DFT results

Calculations on Ag2ZnSiTe4 [I-4] with DFT (PBEsol) yield a calculated widest gap in the density of states around EF of 0.604 eV and a calculated energy gap between occupied and unoccupied states of 0.604 eV.
Calculations on a neutral Al-on-Cr antisite in V3Cr2Al2 [R-3m] (28-atom cell, from the pure elements) with r2SCAN meta-GGA (remark: doubtful: it includes the strain energy of another functional's geometry) yield a formation enthalpy of 0.19 eV.
With HSE06 hybrid DFT, we obtain for Y2OS2 [P21/c, #14] an average volume per atom of 19.2 A^3/atom. Experimentally, it has a volume of 19.20 Å³/atom (293 K, diffraction).
Calculations on the (010) face of AlCuSeTe [Cc, #9] (film 8.2 angstroms in thickness) with WC yield a calculated band gap Eg of 1.42 eV.
Calculations on neutral Nb on the Zr site (Nb_Zr) in NbTi3ZrN5 [R3m, #160] (40-atom simulation cell, with respect to the elemental phases) with r2SCAN+SOC (remark: doubtful: it includes the strain energy of another functional's geometry) yield a formation enthalpy of 1.14 eV.
With PBEsol+DMFT, we obtain for Ni2VTe3 [P21/m, #11] a maximum PM-phase persistent d-shell moment of 0.316 μ_B, a maximum equal-time d-shell moment of 1.975 μ_B and a quasiparticle mass renormalization of 1.359.
With HISS, we obtain for IrSc6O12 [R-3, #148] (remark: doubtful) a CBM effective mass of 3.57 mₑ.
Calculations on the (100) face of BiMgBaH [P4/nmm, #129] (film 4.7 angstroms in thickness) with DFT-LDA yield a conduction band minimum below the vacuum level of 2.20 eV.
With DFT (PBEsol), we obtain for a substitutional Ag impurity at the Au site (Ag_Au) in B11 AuTi [P4/nmm, #129] (25% Ag-doped) a density of states within about 0.4 eV of the Fermi energy of 0.596 states/eV per atom.
Calculations on neutral In on the Sb site (In_Sb) (site 2 of 2) in ordered InAs0.25Sb0.75 [I-42m, #121] (32-atom simulation cell, with respect to the elemental phases) with HSE06 hybrid DFT (remark: doubtful: it includes the strain energy of another functional's geometry) yield a formation enthalpy of 1.80 eV.
With PBEsol+DMFT, we obtain for a substitutional Al impurity at the Cr site (Al_Cr) in Ir3Cr [Pm-3m, #221] (1 in every 8 substituted) a maximum PM-phase persistent d-shell moment of 1.173 μ_B and a maximum equal-time d-shell moment of 2.297 μ_B.
With MEAM (force field), we obtain for the (100) surface of TiV5 [Cmmm] (6.4 Å film) an E_surf of 2.21 J/m2.
Calculations on Au6Zr2Sc [C2/m, #12] with DFT (PBEsol) yield a bulk modulus of 154 GPa.
With rev-vdW-DF2, we obtain for Pt3TiS3Te3Se2 [Cm, #8] an average volume per atom of 22.0 A^3/atom.
Calculations on a substitutional H impurity at the O site (H_O) (site 1 of 4) in Sn2Sr3O7 [Cmcm, #63] (1 in every 28 substituted) with HSE06 hybrid DFT (remark: doubtful: it includes the strain energy of another functional's geometry) yield a substitution energy of 4.83 eV.
Calculations on a substitutional vanadium impurity at the W site in WCaO4 [C2/c, #15] (1 in every 4 substituted) with r2SCAN meta-GGA yield a net magnetic moment of the simulation cell (spin only) of 1 μ_B and a highest spin magnetic moment among all atomic sites of 0.203 μ_B.
Calculations on InB3P2As2 [Amm2] with TASK (remark: doubtful: the average over energy may be far from the value at the Fermi level itself, and can even change the other way) yield a density of states within about 0.4 eV of the Fermi energy of 0.019 states/eV per atom.
With TASK, we obtain for In5CoHo [P4/mmm, #123] a density of states within about 0.4 eV of the Fermi energy of 0.502 states/eV per atom, a spin polarisation in the vicinity of the Fermi level of -35.84 % and a highest spin magnetic moment among all atomic sites of 3.623 μ_B.
Calculations on the neutral S vacancy (V_S) (site 1 of 2) in Cd3STe2 [P3m1, #156] (supercell size: 48 atoms) with r2SCAN meta-GGA yield an average outward relaxation of the first-neighbor shell around the defect of -0.138 Å and a maximum host-atom displacement of 0.921 Å.
With HSE06 hybrid DFT, we obtain for ordered Mg0.4Cd0.4Hg0.2Se0.2Te0.8 [Cm, #8] an avg. distance from Cd to its 4 NNs of 2.814 Å and an avg. distance from Mg to its 4 NNs of 2.767 Å.
Calculations on the (10-10) face of Al6FeSi2 [P-62m, #189] (film 17.3 angstroms in thickness) with DFT (PBEsol) yield an E_surf of 1.02 J/m2.
Calculations on neutral Y on the Sc site (Y_Sc) in ordered YSc0.5Ga0.5N2 [C2/m, #12] (supercell size: 32 atoms) with DD-r2SCANH yield a calculated widest gap in the density of states around EF of 1.713 eV and a calculated energy gap between occupied and unoccupied states of 1.713 eV.
Calculations on the (100) face of AlZnNi4 [C2/m, #12] (film 3.8 angstroms in thickness) with DFT-LDA (remark: doubtful: it includes the strain energy of another functional's geometry) yield an E_surf of 2.79 J/m2.
Calculations on a sheet of SnSSe [C2/m] (2 layers) with HSEsol yield a VBM depth below vacuum of 6.72 eV.